Simulation summary

When ThNi2B2C (space group Fmmm) is calculated with DFT (PBEsol), the atomic volume is 11 A^3/atom.
Measurements on Na2MoO4 (Fd-3m) find a volume of 13.50 Å³/atom (298 K, diffraction). When Na2MoO4 (space group Fd-3m) is calculated with r2SCAN+rVV10, the atomic volume is 13 A^3/atom.
Measurements on PdAs2 (Pa-3) find a volume of 17.81 Å³/atom (diffraction). When pyrite-type PdAs2 is calculated with PET-OMAD-S (machine-learned potential), the atomic volume is 18 A^3/atom.
In the lab, PtSi (Pnma) shows a volume of 14.79 Å³/atom (diffraction). When orthorhombic PtSi (space group Pnma) is calculated with DFT (PBEsol), the atomic volume is 15 A^3/atom.
We ran PET-MAD-S 1.6 (machine-learned potential) on Pb2SSe (space group R3m) and found that its atomic volume is 28 A^3/atom.
When Sn2GeSiO8 (space group P-1) is calculated with DFT (PBEsol), the atomic volume is 10 A^3/atom.
When Sn5Si3 (space group P-43m) is calculated with PET-OMAD-S (machine-learned potential), the atomic volume is 29 A^3/atom.
When Au2Ag (space group P-3m1) is calculated with r2SCAN meta-GGA, the atomic volume is 17 A^3/atom.
When Sn3PtSe8 (space group C2/m) is calculated with rev-vdW-DF2, the atomic volume is 25 A^3/atom.
As measured, NaF (Fm-3m) has a volume of 12.49 Å³/atom (341 K, diffraction). When rock-salt NaF is calculated with r2SCAN meta-GGA, the atomic volume is 12 A^3/atom.
When CoNiBr4 (space group C2/m) is calculated with rev-vdW-DF2, the atomic volume is 23 A^3/atom.
We ran DFT (PBEsol) on Ta2NbC3 (space group C2/m) and found that its atomic volume is 11 A^3/atom.
When Ni4FePt3 (space group I4/mmm) is calculated with DFT (PBEsol), the atomic volume is 12 A^3/atom.
We ran CHGNet 0.3.0 (machine-learned potential) on CeAsS (space group P4/nmm) and found that its atomic volume is 22 A^3/atom.
When AlIn3Sb4 (space group P-43m) is calculated with MACE-MPA-0 (machine-learned potential), the atomic volume is 34 A^3/atom.
When Sc2AlGaO6 (space group R3) is calculated with DFT (PBEsol), the atomic volume is 10 A^3/atom.
When CoNi2Si6 (space group Fmmm) is calculated with GFN1-xTB (tight binding), the atomic volume is 14 A^3/atom.
When Li9Si4 (space group P63/mmc) is calculated with PET-OMat-S (machine-learned potential), the atomic volume is 15 A^3/atom.
We ran rigid-ion Morse (force field) on BaSrTi2O6 (space group P4/mmm) and found that its atomic volume is 12 A^3/atom.
When L12 Fe3Ni is calculated with DFT (PBEsol), the atomic volume is 11 A^3/atom.
When W3GeSi5 (space group Fmm2) is calculated with DFT (PBE), the atomic volume is 14 A^3/atom.
Experimentally, ZrO2 (P21/c) has a volume of 11.73 Å³/atom (298 K, diffraction). We ran rigid-ion Morse (force field) on cotunnite-type ZrO2 and found that its atomic volume is 10 A^3/atom.
When BaPbF2ClI (space group Pm) is calculated with SevenNet-l3i5+D3(BJ) (machine-learned potential), the atomic volume is 25 A^3/atom.
When WRu (space group Amm2) is calculated with MACE-MPA-0 (machine-learned potential), the atomic volume is 15 A^3/atom.